DFT results

| crystal | space group | system | functional | remark | calculated smallest direct gap [eV] | experiment |
|---|---|---|---|---|---|---|
| SnPbO2 (tin lead oxide) | P4/nmm | freestanding sheet, 3-layer slab | HSE06@PBE | - | 2.387 | - |
| In3AsSb2 | Imm2 | (010) slab, slab thickness = 20.3 Å | DFT (PBE) | doubtful: the gap is so narrow that the bands may be crossed or inverted | 0.036 | - |
| Ge3Si | Imm2 | - | HSE06@PBE | - | 0.655 | - |
| stishovite (SiO2) | P42/mnm | (110) surface, 9.0 Å film | HSE06@PBE | - | 5.490 | bulk SiO2 (P42/mnm): optical gap 8.75 eV (single crystal, 290 K, optical absorption threshold) |
| lithium aluminum disulfide (LiAlS2) | R3m | - | DFT (r2SCAN) | - | 2.184 | - |
| GeBi2Te4 | R3m | - | r²SCAN+rVV10 | - | 0.417 | GeBi2Te4 (trigonal, R-3m): band gap 0.19 eV |
| Pb6SeTe5 | P-3m1 | (10-10) slab, slab thickness = 11.7 Å | DFT (r2SCAN) | - | 0.724 | - |
| HfSSe | P3m1 | freestanding sheet, 3-layer slab | HSE06@PBE | - | 2.511 | - |